SnB2TiS6 in R-3, biaxially strained by +0.5% in the (0001) plane by LDA -> cell volume per atom 19 Å³/atom
Nb3Al5 in Pmmm by r2SCAN -> cell volume per atom 16 Å³/atom
LaNiGa in P4/nmm by optB88-vdW -> cell volume per atom 20 Å³/atom; vs observed: LaNiGa (P21/c): volume = 20.64 Å³/atom (diffraction)
PbSn5Se6 in C2/m by HSE06 -> cell volume per atom 27 Å³/atom
half-Heusler ZrRhBi by PBEsol -> cell volume per atom 21 Å³/atom
KRb3Pt2H4 in P-4m2, -0.8% uniaxial deformation along [100] by WC -> cell volume per atom 25 Å³/atom
Ba2Lu2O5 in P4/mmm, biaxially strained by -1.5% in the (001) plane by PBEsol -> cell volume per atom 17 Å³/atom
Si2STeSe2 in Cm by PET-MAD-S 1.6+D3(BJ) (machine-learned potential) -> cell volume per atom 29 Å³/atom
Nb5Al in Cmmm by TM -> cell volume per atom 17 Å³/atom
HfWZn4 in F-43m by HSE03 -> cell volume per atom 15 Å³/atom
ZrTi4VN6 in P3m1 by r2SCAN -> cell volume per atom 10 Å³/atom
TaV2 in I4/mmm by SevenNet-l3i5 (machine-learned potential) -> cell volume per atom 15 Å³/atom; vs observed: TaV2 (Fd-3m): volume = 15.29 Å³/atom (diffraction)
Zr2PtPdAl2 in P-6m2 by r2SCAN -> cell volume per atom 17 Å³/atom
delta-Pd2Al3, under an applied pressure of 3 GPa by TM -> cell volume per atom 15 Å³/atom
InGa4P4Sb in R3m by r2SCAN -> cell volume per atom 23 Å³/atom
CsTiO6Cl in P312, biaxially strained by +2.4% in the (0001) plane by PBEsol -> cell volume per atom 16 Å³/atom
zinc-blende beryllium telluride by GFN1-xTB (tight binding) -> cell volume per atom 21 Å³/atom
BaGeAs2O8 in C2/m by rMS-RPBEl -> cell volume per atom 15 Å³/atom
lutetium orthovanadate in Cmcm by r2SCAN -> cell volume per atom 14 Å³/atom; vs observed: LuVO4 (I41/amd): volume = 12.80 Å³/atom (298 K, diffraction)
Zr3Mn3Co3Si2Ge in Imm2 by r2SCAN -> cell volume per atom 13 Å³/atom
Mg2BeZnS4 in R3m by PET-OMat-S (machine-learned potential) -> cell volume per atom 20 Å³/atom
CuNi3 in Fmmm by r²SCAN+rVV10 -> cell volume per atom 11 Å³/atom
CaIn3 in Fm-3m by LDA -> cell volume per atom 25 Å³/atom
Al2S2Se in Immm by PBEsol -> cell volume per atom 19 Å³/atom
H in P63/mmc by PET-MAD-S 1.6+D3(BJ) (machine-learned potential) (remark: doubtful: it relaxed to a cell whose proportions differ from the given one's by over 8%) -> cell volume per atom 13 Å³/atom
Pb2Sn2SeSTe2 in Pm by N12 -> cell volume per atom 30 Å³/atom
Cs2CuInCl6 in Fm-3m by HSE06 -> cell volume per atom 28 Å³/atom
GeSn2Te3 in P-3m1 by LDA -> cell volume per atom 28 Å³/atom
GaAlN2 in Pmmn by WC -> cell volume per atom 9 Å³/atom
Ti3Pt in Pm-3n, -1% biaxial strain in the (111) plane by MS-B86bl -> cell volume per atom 16 Å³/atom; vs observed: unstrained Ti3Pt (Pm-3n): volume = 15.91 Å³/atom (diffraction)
RbLi2BiBr3Cl3 in P1 by LDA -> cell volume per atom 29 Å³/atom
germylene in P43212 by rVV10 -> cell volume per atom 13 Å³/atom